DFT results

| formula | symmetry | system | method | remark | result | lab value |
|---|---|---|---|---|---|---|
| VReS2Se2 | P-6m2 | - | DFT-PBEsol | - | magnetic moment 0.1 μB/atom | - |
| GeSiO4 | Cmmm | - | DFT-PBEsol | - | theoretical Eg^dir 2.897 eV | - |
| ZnZrO2Br2 | P4mm | - | PBE+D3(BJ) | - | formation enthalpy -1.9 eV atom⁻¹ | - |
| Zn3SiO5 | P4/nmm | +1% (001) biaxial strain | rigid-ion Morse (force field) | - | E_strain 1.262 meV atom⁻¹; average in-plane stress (σxx + σyy)/2 (tensile > 0) 1.911 GPa | - |
| ferruccite (sodium tetrafluoroborate) | Cmcm | - | DFT-PBE | - | unit-cell parameter a 6.935 Å; c-axis lattice parameter 6.921 Å; density ρ 2.406 g/cm³; mean nearest-neighbour (NN) spacing 1.571 Å; minimum distance from B to its nearest neighbors 1.416 Å; distance from B to its farthest first-shell neighbor 1.420 Å | a = 6.837, b = 6.262, c = 6.792 Å (diffraction, on the paper's own axes), density = 2.47 g/cm³ (orthorhombic) |
| PdP2 (palladium diphosphide) | C2/c | - | DFT-PBE | without LO-TO splitting | highest Γ-point phonon frequency 443 cm⁻¹ | - |
| tetragonal BiOCl | P4/nmm | - | PBE+D3(BJ) | - | V/N 19 Å^3/atom | volume = 18.49 Å³/atom (293 K, diffraction) |
| In2GaAlAs4 | Pmm2 | - | DFT-PBE | - | distance from Ga to its farthest first-shell neighbor 2.523 Å | - |
| SiO2 (silica) | Imma | +0.8% (100) biaxial strain | DFT-PBE | - | minimum optical phonon frequency ω_min at the Γ point (imaginary modes negative) -48.98 cm⁻¹ | - |
| rock salt yttrium monoselenide | Fm-3m | +1.2% (001) biaxial strain | r2SCAN+SOC | - | density of electronic states g(E) within roughly 0.2 eV on either side of the Fermi level 0.503 states/eV per atom; mean Fermi velocity ⟨vF⟩ 8.311 10⁵ m/s; E_strain 4.338 meV atom⁻¹; average in-plane stress (σxx + σyy)/2 (tensile > 0) 2.445 GPa | - |
| LiGaSn2O6 | R3 | - | DFT-PBE | - | density ρ 5.970 g/cm³; mean nearest-neighbour (NN) spacing 2.029 Å; unit-cell parameter a 5.306 Å; c-axis lattice parameter 14.03 Å; avg. NN distance at the Li site (3 neighbors) 2.060 Å | - |
| Mo2Ni3Ag3 | Pm | shear strain of +4.5% between the [010] and [100] directions | DFT-PBEsol | - | density of electronic states g(E) within roughly 0.2 eV on either side of the Fermi level 0.845 states/eV per atom; E_strain 4.864 meV atom⁻¹; shearing stress (τ) 2.482 GPa | - |